DFT results

GaN3Sc2 (space group #164) by GW (G₀W₀@PBE) → calculated smallest direct gap 3.016 eV
ordered Sn0.5Si0.5C (space group #186) by PBEsol0 → calculated smallest direct gap 4.454 eV
B2Br8Mg (space group #164) by HSE06@PBE → calculated smallest direct gap 3.343 eV
ordered MgSn0.5Ge0.5N2 (space group #7) by HSE06@PBE → calculated smallest direct gap 2.814 eV
ordered In0.5Ga0.5N (space group #26), uniaxially strained by -1.5% along [010] by HSE06@PBE → calculated smallest direct gap 1.637 eV; vs experiment: In0.5Ga0.5N (alloy, wurtzite, P63mc): band gap = 1.75 eV (film, 295 K, optical absorption)
LaYAl2O6 (space group R32), -0.8% uniaxial strain along [0001] by GGA-PBE → calculated smallest direct gap 4.513 eV
ordered SnS1.5Se0.5 (space group #46), +1% equibiaxial strain in (001), other strain components zero by HSE06@PBE → calculated smallest direct gap 1.537 eV
hexagonal La2O3, biaxially strained by -3% in the (0001) plane by PBE0@PBE (remark: doubtful: the step to a band edge, which was taken from another method's bands, may not hold here) → calculated smallest direct gap 6.562 eV; vs experiment: La2O3 (C-form, Ia-3): optical gap = 5.6 eV (film, onset of strong absorption, UV absorption edge)
ordered Sn0.5Si0.5O2 (space group #5), biaxially strained by +1.5% in the (100) plane by GGA-PBE → calculated smallest direct gap 2.370 eV
O6Pb2SnTi (space group #107) by HSE03 → calculated smallest direct gap 3.594 eV
ordered Ge1.5Si1.5N4 (space group #9) by HSE06 → calculated smallest direct gap 4.671 eV
cubic perovskite F3KZn (space group #221) by HSE06 → calculated smallest direct gap 7.377 eV